DFT results

a hydrogen-like model (on r2SCAN's band mass) predicts that a hydrogen interstitial defect in ZnO (remark: a hydrogen-like estimate) has an EC − ED of 0.03 eV and an energy separation between the deepest defect level and the nearest band edge of 0.03 eV.

a Pourbaix diagram (r2SCAN, with tabulated energies of ions and oxides) predicts that WRh5 (Cmmm, no. 65) (pH: 7) has a thermodynamic driving force for aqueous decomposition at pH 7 and a potential of 1.23 V of 3.02 eV/atom, a fraction of non-O, non-H atoms dissolved or released as gas at pH 7 and 1.23 V of 17 % and a Pilling–Bedworth ratio for the O-containing solids formed at pH 7 and 1.23 V of 1.9.

r2SCAN meta-GGA gives the (01-11) Ta3MnFe8 surface (P3m1, no. 156) a specific surface energy of 2.8 J m-2.

r2SCAN meta-GGA gives the (2-10) Sr24Hf5WO36 surface (P-3, no. 147) a specific surface energy of 0.8 J m-2.

r2SCAN meta-GGA predicts that the (310) Na3U4O12 surface (Im-3, no. 204) has a specific surface energy of 1.1 J m-2.

r2SCAN+rVV10 gives Nb2BC (Cmcm) a rigidity modulus of 173 GPa and a modulus of elasticity in tension of 430 GPa.

rev-vdW-DF2, for its lowest face predicts that SnTe2 (P-3m1, no. 164) has a γs of 0.28 J m-2 and a work function Φ of 5.19 eV.

r2SCAN+D4 gives β-As2Te3 a layer exfoliation energy of 18.4 meV/Å^2, an ionisation energy of a free-standing layer of 4.981 eV, an areal magnetization of an isolated monolayer of 0 μB per nm², a calculated difference between the minimum direct gap and the fundamental band gap of the freestanding monolayer of 0.08 eV and a calculated band gap increase from bulk to freestanding monolayer of 0.39 eV.

r2SCAN meta-GGA predicts that BaHoAgTe3 (Cmcm) has an enthalpy of formation of -1.5 eV/atom.

r2SCAN meta-GGA gives ScNbGe (P4/nmm, no. 129) a maximum magnetic moment on an individual atom of 0.27 μ_B, a saturation magnetic polarisation Js of 0.13 T, a modulus of the electron spin polarization P(EF) of 26 % and an energy of the lowest non-ferromagnetic order relative to the ferromagnetic state of 5 meV per magnetic atom.

r2SCAN+rVV10 predicts that BaSrLaBiO6 (P-1, no. 2) has a B0 of 120 GPa.

r2SCAN meta-GGA predicts that ZrVCo (Amm2, no. 38) has a maximum magnetic moment on an individual atom of 0.82 μ_B, a saturation magnetic polarisation Js of 0.00 T and a modulus of the electron spin polarization P(EF) of 0.00 %.

r2SCAN meta-GGA predicts that KCu2NbS4 (Ama2) has an enthalpy of formation of -1.0 eV/atom.

r2SCAN+rVV10 gives Ga2V3O8 (Cmce, no. 64) a B0 of 176 GPa.

r2SCAN meta-GGA gives Mg2CdZnS4 (I-42m, no. 121) an electronic dielectric permittivity εel (r2SCAN meta-GGA) of 4.54.

the study of adsorption in HSE06 (starting from r2SCAN's structures) predicts that the (001) ZnInGaO4 surface (P2/m, no. 10) (slab: large) has an adsorption energy E_ads of CO calculated with the HSE06 hybrid functional of -0.02 eV.

r2SCAN+U predicts that CuCrTeO6 (P42nm, no. 102) has a calculated electronic band gap of 0.0 eV.

r2SCAN meta-GGA predicts that InAlN2 (Pmc21, no. 26) has an ECS flatness of 1.03, a weighted surface energy γ̄ (Wulff shape) of 1.973 J m-2 and an energy of formation for a particle 5 nanometres in size of -0.618 eV/atom.

RPBE predicts that the (-121) LiNi4Cu7 surface (P-1, no. 2) (no spin) has a specific surface energy of 1.3 J m-2.

r2SCAN meta-GGA predicts that the neutral calcium vacancy in Ca2SiB2O7 (P-421m, no. 113) (Ca-rich) has a formation enthalpy of 10.7 eV.

r2SCAN+U predicts that Sr8Y3Cu8FeNb4O32 (Imm2) has a B0 of 135 GPa.

HSE06 hybrid DFT gives Ga2Al2TiO8 (C2/m, no. 12) a calculated electronic band gap of 4.2 eV.

r2SCAN+rVV10 gives Zr3Sb (I-4, no. 82) a B0 of 113 GPa.

r2SCAN+rVV10 gives the (100) Dy2Se3 surface (Pnma, no. 62) (remark: 4f levels left out) an ionization energy of 5.5 eV.

r2SCAN meta-GGA predicts that SrGaIrO6 (P312) has a V/N of 14 Å³ per atom.

r2SCAN meta-GGA predicts that Cu4ZrS4 (I-42m) has a V/N of 18 Å³ per atom.

the study of a defect (r2SCAN+rVV10, against HSE06's band edges) predicts that thallium substituting for germanium in GeAs2Se4 (R-3m, no. 166) has a mid-gap defect formation energy in the most favourable chemical-potential limit of 0.07 eV and a defect formation energy E_f (most stable site, EF at mid-gap, growth conditions favoring the defect) of 0.07 eV.

HSE06 hybrid DFT gives TaV2O6 (P1) (remark: the magnetic order is undecided) a net spin moment of 0.3 μB per atom.

DD-r2SCANH gives siliceous ferrierite (SiO2) (Immm, no. 71) a calculated electronic band gap of 11.2 eV. As measured, SiO2 (phase not stated) has a band gap of 9.0 eV (300 K).

r2SCAN+rVV10 gives AgZnGaTe3 (C222) a B0 of 50 GPa.

DFT (PBEsol) gives Ti3P-type Ta3Ge a V/N of 17 Å³ per atom.

r2SCAN+rVV10 predicts that Cu8Ge (I4/mmm) has an elongation of the crystal's equilibrium form of 1.03, an ECS flatness of 1, an area fraction of the dominant facet family in the Wulff shape of 51 %, a weighted surface energy γ̄ (Wulff shape) of 1.728 J m-2, an energy of formation for a particle 5 nanometres in size of 0.164 eV/atom and a sphericity of the equilibrium crystal shape of 0.95.